ordered GeSe<sub>0.5</sub>Te<sub>0.5</sub> (space group Pmn2<sub>1</sub>), [001]–[010] shear strain: +3.38% by r²SCAN+rVV10 → m<sub>e</sub>* 0.35 m_e
GeSe2, sheet by PBE+D3 → lowest Γ-point phonon frequency excluding acoustic modes (imaginary reported as negative) 96.03 cm-1
InAl<sub>4</sub>As<sub>4</sub>Sb (space group Imm2), +1.2% uniaxial deformation along [100] by LDA → atomic volume 24.7 Å³/atom
BeZnSe<sub>2</sub> (space group P3m1) by LAK (remark: doubtful: it includes the strain energy of another functional's geometry) → heat of formation -0.82 eV per atom
Mg2HgZn3Te6 (space group P3m1) by PET-MAD-S 1.6 (machine-learned potential) → B<sub>0</sub> 41 GPa
spinel CdIn<sub>2</sub>O<sub>4</sub> (space group Fd-3m) by PBE+D3 (remark: doubtful) → atomic volume 14.0 Å³/atom [measured: volume 13.75 Å³/atom (diffraction)]
CsLiTeO4 (space group I-4) by PET-MAD-S 1.6 (machine-learned potential) → lowest Γ-point phonon frequency excluding acoustic modes (imaginary reported as negative) 64.29 cm-1
Heusler MnFe<sub>2</sub>Ge by r2SCAN → density of states within about 0.2 eV of the Fermi energy 0.858 states/eV per atom, ⟨v<sub>F</sub>⟩ 2.697 10⁵ m/s, spin polarization around the Fermi energy -18.96 %, maximum spin magnetic moment on a single atom 2.188 μB
GeWO<sub>5</sub> (space group Pmma), +1% uniaxial deformation along [100] by PBE (remark: doubtful) → density of states within about 0.4 eV of the Fermi energy 0.174 states/eV per atom
HfCO<sub>4</sub> (space group Pmmm), 5 GPa by r2SCAN → atomic volume 9.8 Å³/atom
ordered LaCl<sub>1.5</sub>I<sub>1.5</sub> (space group Amm2), +1.5% uniaxial deformation along [100] by PBE+D3(BJ) → atomic volume 31.7 Å³/atom
Cd3Mg5S8 (space group P3m1) by PET-MAD-S 1.6 (machine-learned potential) → elastic tensor component C<sub>44</sub> 16.03 GPa
hexagonal CdTe, initially wurtzite by PBEsol → G<sub>Hill</sub> 13.80 GPa, Young's modulus E in the Hill approximation 37.31 GPa, elastic tensor component C<sub>11</sub> 61.01 GPa, elastic tensor component C<sub>12</sub> 34.98 GPa, elastic tensor component C<sub>13</sub> 28.31 GPa [measured: CdTe (F-43m): shear modulus 14 GPa (polycrystal, 298 K); CdTe (zincblende, F-43m): Young's modulus 37 GPa]
CrSe (space group P6<sub>3</sub>/mmc) by SevenNet-0 (machine-learned potential) (remark: not the ground state) → atomic volume 19.2 Å³/atom [measured: volume 17.97 Å³/atom (diffraction)]
V<sub>3</sub>CdN (space group Pm-3m) by SevenNet-0 (machine-learned potential) → longitudinal sound velocity v<sub>l</sub> (polycrystalline) 6.343 km s⁻¹, shear sound speed (polycrystalline) 2.913 km s⁻¹, Debye temperature Θ<sub>D</sub> from the average sound velocity 419.1 K
In2PAs (space group P-4m2), -1% biaxial strain in the (110) plane by PBE → strain perpendicular to the (110) plane 1.097 %